A neutral Hf monovacancy (V_Hf) (site 3 of 3) in Hf3ZrC2N2 in R3m, no. 160 (cell size N_atoms = 32) was studied in DFT-LDA, where its N(E) within ~0.4 eV of EF equals 0.178 states/eV per atom. Within GGA-PBEsol, a Bi-on-Be substitution (Bi_Be) in zincblende BeS in F-43m, no. 216 (doped with 12.5% bismuth) (remark: doubtful) is found to have a total magnetic moment per cell of 0.249 μB and a maximum local spin moment of 0.033 μB. Within HISS, HfCoAl2(001) surface in Cmcm, no. 63 (13.2 Å thin film) is found to have a N(E) within ~0.2 eV of EF of 0.194 states/eV per atom. Within BEEF-vdW, a neutral Co interstitial (Co_i) in Ti5Co2 in C2/c, no. 15 (28-atom supercell, Co-rich conditions) (remark: doubtful: it includes the strain energy of another functional's geometry) is found to have a formation energy E_f of 0.14 eV. Mo2V2S5Te3 in P3m1, no. 156 was studied in HSE, where its N(E) within ~0.4 eV of EF equals 0.162 states/eV per atom, its spin polarisation near the Fermi level equals 21.77 % and its maximum local spin moment equals 1.275 μB. Within r²SCAN, IrPtCo6Ni2 in Pm is found to have a formation energy from the elements of 0.04 eV atom⁻¹. Within r2SCAN+rVV10, a neutral Cs interstitial (Cs_i) in CsCaMnCl6 in C2, no. 5 (cell size N_atoms = 27) is found to have a total magnetic moment per cell of 13 μB and a maximum local spin moment of 4.569 μB. Li2AlPt3Pd6 in C2/m, no. 12 was studied in PET-OMAD-S (machine-learned potential), where its Voigt–Reuss–Hill shear modulus equals 67.61 GPa, its Young's modulus E in the Hill approximation equals 179.8 GPa, its maximum zone-centre phonon frequency ω_max of the modelled cell equals 373.4 1/cm, its excess enthalpy over a mechanical mixture of P4/mmm LiPtPd2 and P4/mmm AlPtPd2 equals 0.033 meV per atom, its Poisson's ratio (Hill) equals 0.330 and its aggregate compressional wave velocity VP equals 4.619 km s⁻¹. Within r²SCAN, RhGa3(100) surface in P42/mnm, no. 136 (12.9 Å thin film) is found to have an E_vac − EF of 4.63 eV. An isolated sheet of HMnCl3 in P-1, no. 2 (1-layer slab) was studied in rVV10 (remark: not the ground state), where its maximum local spin moment equals 4.459 μB. Ga6NSb2PAs2 in Pm, no. 6 was studied in r²SCAN, where its V/N equals 22.1 Å3/atom. Experiment gives undoped Sr3Ti2O7 (I4/mmm) a band gap of 3.44 eV (powder, 295 K, diffuse reflectance). Within HISS, an Ir-on-Sr substitution (Ir_Sr) (9-fold site) in n = 2 Ruddlesden–Popper Sr3Ti2O7 (1 of 12 replaced) is found to have a calculated maximum bandgap in the neighbourhood of the Fermi energy of 2.966 eV, a calculated E_gap (HOMO-LUMO) of 2.966 eV, a total magnetic moment per cell of 1 μB and a maximum local spin moment of 0.606 μB. Within HSE, a neutral Si monovacancy (V_Si) (site 1 of 3) in ordered Sn0.0625Ge0.75Si0.1875 in Pm, no. 6 (32-atom supercell, elemental reference states) is found to have a formation energy E_f of 2.73 eV. Within r²SCAN, Sr2Au3Ga6(10-10) surface in P-62m, no. 189 (13.6 Å thin film) is found to have a N(E) within ~0.2 eV of EF of 0.356 states/eV per atom. The (110) surface of Ti4RuPd in P4/mmm (8.6 Å film) was studied in GGA-PBEsol, where its γ_surf equals 2.26 J m-2. Within r²SCAN, Fe2Rh2Pt5 in Fmmm, no. 69 is found to have a N(E) within ~0.2 eV of EF of 0.703 states/eV per atom, a spin polarisation near the Fermi level of -6.05 % and a maximum local spin moment of 3.430 μB. A neutral Zn-on-Sc antisite in LaScZn4 in F-43m (24-atom cell, from the pure elements) was studied in GGA-PBEsol, where its formation energy E_f equals 0.74 eV. Within SG4, a neutral Sc-on-Pt antisite in BaSc2Pt2 in I4/mmm (25-atom cell) is found to have a N(E) within ~0.4 eV of EF of 0.949 states/eV per atom. A C-on-As substitution (C_As) in Sr3As2 in P-3m1, no. 164 (1 of 12 replaced) was studied in HSE (remark: doubtful), where its calculated maximum bandgap in the neighbourhood of the Fermi energy equals 1.265 eV. Within HSE06+D3(BJ), AlGa3S4I4 in Cm, no. 8 is found to have a V/N of 28.0 Å3/atom. Cd4Sn4SeS5Te2 in I4mm was studied in r²SCAN (remark: doubtful: the cell and its end members may not have kept one structure), where its excess enthalpy over a mechanical mixture of P4mm Cd2Sn2Se3Te and P4mm Cd2Sn2S3Te equals 4.908 meV per atom. Y6NiSiGe in P-6, no. 174 was studied in GGA-PBEsol, where its V/N equals 23.8 Å3/atom. Within DFT-LDA, a neutral H interstitial in Ti2IrGe2 in P4/mnc (40-atom cell, from the pure elements) (remark: doubtful: it includes the strain energy of another functional's geometry) is found to have a formation energy E_f of -0.48 eV. Within vdW-DF-cx, Sc2O in I41/amd, no. 141 is found to have a N(E) within ~0.2 eV of EF of 0.742 states/eV per atom.